Computed values

Task: estimate the r²SCAN with HSE06 band edges result for H$_\text{i}$ in cassiterite (tin dioxide) (in the growth that favours it most).
Answer: energy of defect formation with the Fermi level at the gap centre -0.45 eV

Task: estimate the DFT-r2SCAN result for 2H-silver nickelate (P6$_{3}$/mmc).
Answer: mean atomic volume 11.3 Å³/atom
In the lab, AgNiO2 (R-3m) shows a volume of 11.45 Å³/atom (diffraction).

Task: estimate the DFT-HSE06 result for S$_\text{As}$ in monoclinic AuAsOS (P2$_{1}$) (site 2a at 0.03 0.75 0.59).
Answer: transition level ε(0/+) measured from the VBM 1.49 eV, transition level ε(0/+) measured down from the CBM 1.37 eV, transition level ε(-/0) measured from the VBM 2.03 eV and transition level ε(-/0) measured down from the CBM 0.84 eV

Q: What does PBE0 give for a vacancy of Be next to interstitial H in wurtzite BeO (P63mc)?
A: The association energy (V$_\text{Be}^{×}$ + H$_\text{i}^{•}$ -> (V$_\text{Be}$-H$_\text{i}$)$^{•}$, energy cost of separating the pair) is 2.11 eV, the association energy (V$_\text{Be}$′ + H$_\text{i}^{•}$ -> (V$_\text{Be}$-H$_\text{i}$)$^{×}$, energy cost of separating the pair) is 3.00 eV, the association energy (V$_\text{Be}$′′ + H$_\text{i}^{•}$ -> (V$_\text{Be}$-H$_\text{i}$)′, energy cost of separating the pair) is 3.82 eV and the association energy (V$_\text{Be}$′′ + H$_\text{i}$′ -> (V$_\text{Be}$-H$_\text{i}$)′′′, energy cost of separating the pair) is -0.92 eV.